We ran SevenNet-l3i5 (machine-learned potential) on IrSrBaO4 (No. 107) (+2.4% (001) biaxial strain) and found that its mean atomic volume is 16 A^3/atom.

When ZnHgBa2O4 (No. 123) (+1% (001) biaxial strain) is calculated with MACE-MPA-0 (machine-learned potential), the mean atomic volume is 20 A^3/atom.

When Hf2SrBaO6 (No. 121) (+1% (110) biaxial strain) is calculated with PBE, the mean atomic volume is 15 A^3/atom.

As measured, CeVO4 (I41/amd) has a volume of 14.73 Å³/atom (diffraction). We ran SevenNet-l3i5 (machine-learned potential) on cerium(III) vanadate (No. 141) and found that its mean atomic volume is 15 A^3/atom.

We ran PET-OMat-S (machine-learned potential) on BaMn2As2 (I4/mmm) (remark: not the ground state) and found that its mean atomic volume is 20 A^3/atom.

We ran PET-OMAD-S (machine-learned potential) on Cd3STe2 (Cm) (-2.4% biaxial strain in the (001) plane) and found that its mean atomic volume is 30 A^3/atom.

We ran r2SCAN on Ti4CN2 (No. 139) and found that its mean atomic volume is 11 A^3/atom.

We ran RPBE on B2NP (No. 160) and found that its mean atomic volume is 9 A^3/atom.

We ran PBE+D3(BJ) on PtMoSe3Te (P3m1) and found that its mean atomic volume is 21 A^3/atom.

When ordered Sn0.4Si0.6 (No. 8) (+1% (001) biaxial strain) is calculated with LDA, the mean atomic volume is 25 A^3/atom.

When Al2RhRu (No. 225) is calculated with PBEsol, the mean atomic volume is 13 A^3/atom.

In the lab, SnS (Pnma) shows a volume of 24.19 Å³/atom (diffraction). We ran rVV10 on herzenbergite (stannous sulfide) and found that its mean atomic volume is 26 A^3/atom.

When ReMo (No. 156) (4 GPa) is calculated with PBE, the mean atomic volume is 15 A^3/atom.

We ran PBEsol on TiHfPb2O6 (No. 107) and found that its mean atomic volume is 13 A^3/atom.

We ran PET-OMat-S (machine-learned potential) on SnMn3N (No. 166) (12 GPa) (remark: doubtful) and found that its mean atomic volume is 11 A^3/atom.

We ran GFN1-xTB (tight binding) on ordered Ge0.625Si0.375 (No. 156) (-0.5% [11-20] uniaxial strain) and found that its mean atomic volume is 23 A^3/atom.

We ran SevenNet-l3i5 (machine-learned potential) on InGa5As5Sb (P3m1) (-1.2% biaxial strain in the (0001) plane) and found that its mean atomic volume is 25 A^3/atom.

When 1T-chromium diselenide (-0.75% (0001) biaxial strain) is calculated with rev-vdW-DF2, the mean atomic volume is 20 A^3/atom.

When Ta2CS (No. 166) (-2.4% (10-10) biaxial strain) is calculated with PET-OMAD-S (machine-learned potential), the mean atomic volume is 13 A^3/atom.

When TaTiPb2O6 (No. 123) (12 GPa) is calculated with SevenNet-0 (machine-learned potential), the mean atomic volume is 12 A^3/atom.

We ran rev-vdW-DF2 on Sn4S3Te5 (Pm) and found that its mean atomic volume is 28 A^3/atom.

We ran PBEsol on Hg2Zn3SeTe4 (Imm2) and found that its mean atomic volume is 29 A^3/atom.

We ran PET-OMat-S (machine-learned potential) on AuCoGe2 (No. 31) (-4.5% [100] uniaxial strain) and found that its mean atomic volume is 16 A^3/atom.

We ran PBE on Zr3C (No. 167) and found that its mean atomic volume is 19 A^3/atom.

When MnRu2Ca3O9 (No. 1) is calculated with PBE+U, the mean atomic volume is 12 A^3/atom.

We ran LDA on TaSbO5 (No. 6) and found that its mean atomic volume is 14 A^3/atom.

In the lab, WO3 (P4/nmm) shows a volume of 13.83 Å³/atom (diffraction). We ran PBE on α-tungstia (No. 129) and found that its mean atomic volume is 14 A^3/atom.

We ran PBEsol on ScLiN2I2 (No. 14) and found that its mean atomic volume is 27 A^3/atom.

We ran LDA on SnTaCa2O6 (No. 123) and found that its mean atomic volume is 13 A^3/atom.

We ran r2SCAN on Ta5AlC6 (No. 164) and found that its mean atomic volume is 11 A^3/atom.

When Zn5CdSeTe5 (No. 156) is calculated with PBEsol, the mean atomic volume is 28 A^3/atom.

When Pt6CoHf (No. 123) is calculated with PBEsol, the mean atomic volume is 15 A^3/atom.